DFT results

[DFT-HSE06] rhombohedral LiSbO3 (lithium antimonate) (space group R3c, no. 161): volume = 10 Å³/atom; vs observed: LiSbO3 (Pnna): volume 10.78 Å³/atom (diffraction)
[r2SCAN+U] Fe2O(SO4)2 (space group Cmce): formation energy = -1.6 eV/atom
[DFT-r2SCAN] orthorhombic Al4As2O9(010) (space group Pbam, no. 55): ionization energy = 6.7 eV
[Boltzmann equation in PET-MAD, on a structure that the potential relaxed and DFT didn't] CuGaTe2 (space group I-42d), temperature: 300: mean lattice thermal conductivity at 300 K by the Boltzmann equation in a learned potential = 12.22 W/(m K), lattice thermal conductivity in its best direction at 300 K by the Boltzmann equation in a learned potential = 12.25 W/(m K), lattice thermal conductivity in its worst direction at 300 K by the Boltzmann equation in a learned potential = 12.14 W/(m K), ratio of the best direction's lattice thermal conductivity to the worst's at 300 K by the Boltzmann equation in a learned potential = 1.01, mean lattice thermal conductivity with one isotope of each element at 300 K by the Boltzmann equation in a learned potential = 12.49 W/(m K), mean width of the phonons, as a share of their frequency, at 300 K by the Boltzmann equation in a learned potential = 1.02 %; vs observed: thermal conductivity 7.4 W/(m K) (300 K)
[rev-vdW-DF2] Y3C (space group C2/m): density = 4.64 g/cm³, energy above competing phases = 46 meV/atom, states at Fermi level = 1.45 per eV per atom
[DFT-r2SCAN] Sc5Ge4 (space group Cmce): phonon-limited resistivity at 300 K = 51 μΩ cm
[r2SCAN+rVV10] Bi3InSe6 (space group P21/m): bulk modulus = 30 GPa
[DFT-r2SCAN] orthorhombic YbBr2 (ytterbium(II) bromide) (space group Pbcn, no. 60): bulk modulus = 28 GPa
[r2SCAN+U+rVV10] orthorhombic GaMnO3F (space group Imma, no. 74): volume = 10 Å³/atom
[DFT-r2SCAN] scheelite-type AgTcO4 (space group I41/a): lattice thermal conductivity along a at 300 K by the Boltzmann equation in r2SCAN = 0.98 W/(m K), lattice thermal conductivity along b at 300 K by the Boltzmann equation in r2SCAN = 0.98 W/(m K), lattice thermal conductivity along c at 300 K by the Boltzmann equation in r2SCAN = 0.85 W/(m K), free path beyond which half of the heat is carried at 300 K by the Boltzmann equation in r2SCAN = 1.7 nm, mean lattice thermal conductivity with one isotope of each element at 300 K by the Boltzmann equation in r2SCAN = 0.94 W/(m K), share of the heat-carrying phonons' scattering that is by four-phonon collisions at 300 K by the Boltzmann equation in r2SCAN = 23.2 %
[DFT-r2SCAN] monoclinic Ba2YAs3 (barium yttrium arsenide) (space group C2/m, no. 12): net magnetic moment = 0.0 μB/atom
[r2SCAN's bands fitted to HSE06's (with spin-orbit coupling)] orthorhombic CaCo2O4 (calcium cobalt oxide) (space group Pnma, no. 62): band gap of the bands used, in HSE06 with spin-orbit coupling = 3.55 eV
[HSE06, of the electrons alone, at long wavelengths] Sr4Ti3O10 (space group I4/mmm): birefringence = 0.024, refractive index = 2.156
[isotropic Eliashberg theory in r2SCAN] orthorhombic Ni3As2 (trinickel diarsenide) (space group Ibam, no. 72): superconducting temperature by isotropic Eliashberg theory in r2SCAN, with any correction for spin-orbit coupling = 0.2 K
[DFT-r2SCAN] orthorhombic Zr3S4 (zirconium sulfide) (space group Cmmm, no. 65): net magnetic moment = 0.0 μB/atom
[r2SCAN+D4] SiTe (space group Cmc21): formation energy = 0.0 eV/atom
[r2SCAN+U] cubic V2Ca3Si3O12 (space group Ia-3d, no. 230) (remark: the magnetic order is undecided): largest atomic moment = 1.56 μB, magnetisation = 0.21 T, lead of parallel spins over the best other order = 0.0 meV per magnetic atom
[Boltzmann equation in r2SCAN+rVV10] triclinic SnGa5Sb3Te (space group P1, no. 1): share of the lattice thermal conductivity that is tunnelling between modes in r2SCAN with dispersion forces at 300 K = 0.78 %, ratio of the best direction's lattice thermal conductivity to the worst's at 300 K by the Boltzmann equation in r2SCAN = 1.08, lattice thermal conductivity in its worst direction at 300 K by the Boltzmann equation in r2SCAN = 13.21 W/(m K), mean width of the phonons, as a share of their frequency, in r2SCAN with dispersion forces at 300 K = 0.7 %, mean lattice thermal conductivity at 300 K by the Boltzmann equation in r2SCAN = 13.82 W/(m K)
[Boltzmann equation in the hybrid HSE06] orthorhombic holmium chromite, temperature: 300 (remark: without scattering by spins): mean lattice thermal conductivity at 300 K by the Boltzmann equation in HSE06 = 9.08 W/(m K), lattice thermal conductivity in its worst direction at 300 K by the Boltzmann equation in HSE06 = 8.62 W/(m K), ratio of the best direction's lattice thermal conductivity to the worst's at 300 K by the Boltzmann equation in HSE06 = 1.12
[DFT-r2SCAN] GaAlI4 (space group Pnna), (101) surface: surface energy = 0.0 J/m2
[r2SCAN, with independent particles] hexagonal intermetallic WRe3 (space group P-6m2, no. 187), gap: HSE06, wavelength: 193, period: 100, width: 30, height: 150: film's refractive index n at 193 nm = 1.54, film's extinction coefficient k at 193 nm = 3.14
[HSEsol] orthorhombic Cd4SeS3 (space group Pmn21, no. 31): net magnetic moment = 0.0 μB/atom
[HSE06, on the structure from r2SCAN+U] orthorhombic BaMn2O4 (barium manganese oxide) (space group Pbcm, no. 57): electronic permittivity = 4.59
[DFT-PBEsol] monoclinic HfTi4N (hafnium titanium nitride) (space group C2/c, no. 15), (11-3) slab: work function = 3.5 eV